First-principles data

At the r2SCAN meta-GGA level, GaCuPdIr (F-43m) shows a phonon-limited resistivity at 300 K of 5.0 μΩ cm. According to r2SCAN meta-GGA, Ag (Fm-3m) (+3% biaxial strain in the (111) plane, other dimensions held) has a phonon-limited resistivity at 300 K of 2.4 μΩ cm. In experiments on unstrained Ag (Fm-3m), the resistivity is 1.59 μΩ cm (bulk). At the DFT (PBEsol) level, Ga2PdLaSi (Imm2) shows a phonon-limited resistivity at 300 K of 29.3 μΩ cm. According to DFT (PBEsol), PdAu3 (P63/mmc) has a phonon-limited resistivity at 300 K of 3.0 μΩ cm. According to DFT (PBEsol), Ir2MoTi3 (Cmmm) has a phonon-limited resistivity at 300 K of 18.1 μΩ cm. According to DFT (PBEsol), ZnAg2Au (I4/mmm) (using the AuCu2Zn cell parameters) has a phonon-limited resistivity at 300 K of 2.8 μΩ cm. At the r2SCAN meta-GGA level, HfTiGaC (P-3m1) shows a phonon-limited resistivity at 300 K of 18.3 μΩ cm. At the DFT (PBEsol) level, Au2InZn3 (P-4m2) (on the lattice of Au2InAl3) shows a phonon-limited resistivity at 300 K of 11.2 μΩ cm. At the r2SCAN meta-GGA level, NiY2N2 (I4/mmm) (remark: doubtful) shows a phonon-limited resistivity at 300 K of 30.6 μΩ cm. According to DFT (PBEsol), Pd2InAu (Pmm2) has a phonon-limited resistivity at 300 K of 6.0 μΩ cm. According to DFT (PBEsol), PdAu (P-6m2) has a phonon-limited resistivity at 300 K of 5.1 μΩ cm. In experiments on PdAu (alloy, Fm-3m), the resistivity is 23.53 μΩ cm (293 K, recommended value from a critical evaluation of measurements). According to r2SCAN meta-GGA, WMo3C4 (Pmm2) has a phonon-limited resistivity at 300 K of 9.5 μΩ cm.